Formula	Space group	System	Functional	Remark	Result	experiment
BaMgH3F(211) surface	Pnma, no. 62	-	r²SCAN	-	specific surface energy 0.21 J/m^2	-
Na8Th3ZrTe12	C2	(26-1) surface, slab: large	the study of adsorption in HSE06 (starting from r2SCAN's structures)	-	HSE06 adsorption energy of CO -0.70 eV	-
CsBa2Sr(CN2)(N3)F4	Cmme, no. 67	-	r2SCAN+rVV10	-	volumetric mass density 4.31 g cm⁻³; signed distance to the hull of all other phases (positive above) 27 meV/atom; E_coh 5.18 eV per atom	-
CuAlHf2N4(11-20) surface	P3m1, no. 156	-	r²SCAN	-	specific surface energy 2.16 J/m^2	-
Sc2Se3	Fddd	-	an optimally tuned hybrid (PBE-based, with a spin-orbit correction)	-	excess of the minimum direct energy gap over Eg as predicted by the optimally tuned hybrid 0.03 eV	-
BaLaAlTiO6	P4mm, no. 99	-	r²SCAN	-	formation energy from the elements -3.49 eV per atom	-
CuCdZnTe3	C2/m, no. 12	-	r2SCAN+rVV10	-	net magnetization 0.00 μB/atom	-
Ni2Ir3Zn3	P4/mmm, no. 123	-	r²SCAN	-	bulk modulus B0 219 GPa	-
cubic double perovskite Ba2HoTaO6	-	-	HSE	4f levels left out	computed smallest direct band-gap energy Eg,dir 5.00 eV	-
Ta19Pt3Zn8	Cm	-	r²SCAN	-	computed band gap Eg 0.00 eV	-
LaTaO4	I4_1/a, no. 88	-	r²SCAN	-	net magnetization 0.00 μB/atom	-
orthorhombic perovskite NaMgH3	-	-	r²SCAN	-	formation energy from the elements -0.30 eV per atom	formation enthalpy = -145 kJ/mol (from hydrogen's equilibrium pressures)
Ca3SiO5	I4/m	-	r²SCAN	-	formation energy from the elements -3.24 eV per atom	Ca3SiO5 (hatrurite, R3m): formation enthalpy = -700.6 kcal/mol
Ba5P9	Fdd2, no. 43	-	r2SCAN+rVV10	-	volume per atom 27.2 Å³/atom	volume = 27.18 Å³/atom (diffraction)
Zr3NiSi3	Cmcm, no. 63	-	r²SCAN	-	formation energy from the elements -0.96 eV per atom	-
CaAs2O6	P-31m	-	HSE	-	computed smallest direct band-gap energy Eg,dir 6.01 eV; computed Eg (with SOC) 5.71 eV	-